Relaxed structures from a DFT study of S on Se's site in Sb2Se3 (Pnma)

They can include metastable forms and reference structures, such as a clean host or a free molecule. Learned potentials proposed many of the starting structures, and made any amorphous part.

A periodic cell (SSb24Se35), relaxed in HSE06:
60
Lattice="0 0 -11.609 0 -11.9659 0 -12.0115 0 0" pbc="T T T"
Sb -4.279 -8.963 -11.178
Sb -4.28 -4.971 -11.182
Sb -4.277 -0.978 -11.187
Se -10.48 -5.016 -10.963
Se -10.465 -9.015 -10.934
Se -10.465 -1.009 -10.93
Se -6.626 -8.972 -10.12
Se -6.627 -4.986 -10.121
Se -6.63 -0.999 -10.135
Sb -11.607 -10.992 -9.553
Sb -11.627 -7.01 -9.615
Sb -11.633 -3.016 -9.62
Se -3.487 -10.964 -9.391
Se -3.478 -6.971 -9.395
Se -3.483 -2.979 -9.398
S -9.663 -10.981 -7.967
Se -9.518 -7.006 -8.033
Se -9.522 -2.997 -8.036
Sb -5.6 -10.936 -7.793
Sb -5.594 -6.952 -7.806
Sb -5.59 -2.965 -7.792
Se -0.648 -8.97 -7.29
Se -0.62 -4.983 -7.291
Se -0.648 -0.993 -7.293
Se -4.466 -8.945 -6.445
Se -4.462 -4.954 -6.444
Se -4.465 -0.96 -6.44
Sb -10.297 -9.033 -6.267
Sb -10.297 -0.997 -6.269
Sb -10.276 -5.012 -6.246
Sb -1.735 -10.946 -5.361
Sb -1.71 -6.951 -5.366
Sb -1.709 -2.974 -5.365
Se -7.56 -11.001 -5.181
Se -7.543 -7.009 -5.177
Se -7.544 -3.024 -5.17
Se -11.386 -10.968 -4.329
Se -11.357 -6.997 -4.346
Se -11.355 -2.975 -4.348
Sb -6.432 -9.005 -3.815
Sb -6.416 -5.017 -3.813
Sb -6.421 -1.024 -3.82
Se -2.479 -8.949 -3.576
Se -2.466 -4.968 -3.573
Se -2.472 -0.989 -3.572
Se -8.542 -8.985 -2.223
Se -8.531 -4.997 -2.226
Se -8.534 -1.006 -2.222
Sb -0.365 -8.944 -1.993
Sb -0.349 -4.95 -1.986
Sb -0.358 -0.954 -1.984
Se -5.388 -10.967 -1.495
Se -5.389 -6.985 -1.495
Se -5.389 -2.993 -1.498
Se -1.511 -6.936 -0.655
Se -1.518 -10.928 -0.648
Se -1.509 -2.954 -0.65
Sb -7.736 -10.999 -0.431
Sb -7.74 -7.005 -0.438
Sb -7.736 -3.011 -0.431

A periodic cell (SSb24Se35, charge +2), relaxed in DD-RSH-CAM:
60
Lattice="0 0 -11.609 0 -11.9659 0 -12.0115 0 0" pbc="T T T"
Sb -4.29 -9.006 -11.25
Sb -4.283 -0.93 -11.248
Sb -4.159 -4.968 -11.091
Se -10.471 -5.04 -10.905
Se -10.439 -0.984 -10.871
Se -10.421 -9.105 -10.792
Se -6.641 -4.985 -10.349
Se -6.64 -8.934 -10.171
Se -6.632 -1.029 -10.173
Sb -0.025 -11.024 -10.103
Sb -11.637 -3.017 -9.576
Se -3.444 -10.954 -9.488
Sb -11.642 -7.043 -9.541
Se -3.471 -6.934 -9.416
Se -3.466 -3.018 -9.414
Se -9.495 -7.02 -7.969
Se -9.498 -2.998 -7.981
Sb -5.582 -10.932 -7.842
Sb -5.591 -6.943 -7.77
Sb -5.597 -2.948 -7.778
S -9.059 -10.966 -7.257
Se -0.632 -4.989 -7.251
Se -0.549 -9.006 -7.197
Se -0.561 -0.962 -7.209
Se -4.394 -8.929 -6.52
Se -4.388 -0.974 -6.529
Se -4.445 -4.936 -6.42
Sb -10.236 -5.008 -6.313
Sb -10.267 -8.923 -6.007
Sb -10.284 -1.101 -6.029
Se -7.563 -11.002 -5.595
Sb -1.71 -10.956 -5.425
Sb -1.745 -6.951 -5.336
Sb -1.748 -2.976 -5.337
Se -7.51 -6.969 -5.212
Se -7.505 -3.039 -5.215
Se -11.405 -10.977 -4.244
Se -11.416 -6.948 -4.216
Se -11.416 -3.02 -4.215
Sb -6.354 -5.003 -3.851
Sb -6.51 -8.849 -3.678
Sb -6.523 -1.137 -3.7
Se -2.502 -8.976 -3.554
Se -2.505 -0.981 -3.555
Se -2.489 -4.971 -3.539
Se -8.556 -4.99 -2.308
Se -8.67 -9.035 -2.241
Se -8.67 -0.937 -2.245
Sb -0.326 -8.851 -2.11
Sb -0.319 -1.09 -2.111
Sb -0.373 -4.968 -1.905
Se -5.49 -7.113 -1.738
Se -5.485 -2.848 -1.748
Se -5.396 -10.959 -1.472
Se -1.515 -10.942 -0.722
Se -1.504 -6.968 -0.591
Se -1.493 -2.954 -0.58
Sb -7.8 -6.958 -0.511
Sb -7.795 -3.028 -0.526
Sb -7.751 -10.974 -0.355

A periodic cell (SSb24Se35), relaxed in DD-RSH-CAM:
60
Lattice="0 0 -11.609 0 -11.9659 0 -12.0115 0 0" pbc="T T T"
Sb -4.274 -8.964 -11.176
Sb -4.276 -4.973 -11.18
Sb -4.272 -0.979 -11.184
Se -10.482 -5.018 -10.968
Se -10.468 -9.018 -10.939
Se -10.468 -1.012 -10.935
Se -6.627 -8.972 -10.121
Se -6.629 -4.986 -10.122
Se -6.632 -0.999 -10.136
Sb -11.62 -10.993 -9.55
Sb -11.64 -7.011 -9.612
Sb -11.646 -3.017 -9.617
Se -3.48 -10.965 -9.391
Se -3.471 -6.972 -9.394
Se -3.476 -2.98 -9.397
S -9.656 -10.981 -7.968
Se -9.512 -7.005 -8.034
Se -9.515 -2.996 -8.037
Sb -5.611 -10.936 -7.794
Sb -5.604 -6.951 -7.807
Sb -5.6 -2.965 -7.793
Se -0.652 -8.969 -7.287
Se -0.624 -4.983 -7.288
Se -0.652 -0.993 -7.289
Se -4.468 -8.944 -6.437
Se -4.464 -4.952 -6.436
Se -4.467 -0.959 -6.432
Sb -10.292 -9.033 -6.27
Sb -10.292 -0.997 -6.273
Sb -10.271 -5.011 -6.249
Sb -1.74 -10.946 -5.357
Sb -1.715 -6.952 -5.363
Sb -1.714 -2.974 -5.362
Se -7.558 -11.003 -5.188
Se -7.541 -7.01 -5.185
Se -7.541 -3.026 -5.178
Se -11.353 -6.997 -4.35
Se -11.351 -2.976 -4.351
Se -11.382 -10.968 -4.332
Sb -6.421 -9.005 -3.814
Sb -6.406 -5.018 -3.812
Sb -6.411 -1.025 -3.82
Se -2.486 -8.949 -3.575
Se -2.473 -4.969 -3.572
Se -2.478 -0.989 -3.572
Se -8.549 -8.985 -2.224
Se -8.538 -4.997 -2.227
Se -8.541 -1.005 -2.223
Sb -0.353 -8.943 -1.996
Sb -0.336 -4.949 -1.99
Sb -0.346 -0.954 -1.988
Se -5.386 -10.967 -1.495
Se -5.387 -6.985 -1.495
Se -5.387 -2.993 -1.497
Se -1.509 -6.934 -0.65
Se -1.515 -10.926 -0.643
Se -1.506 -2.952 -0.645
Sb -7.74 -10.998 -0.434
Sb -7.745 -7.004 -0.44
Sb -7.74 -3.01 -0.434
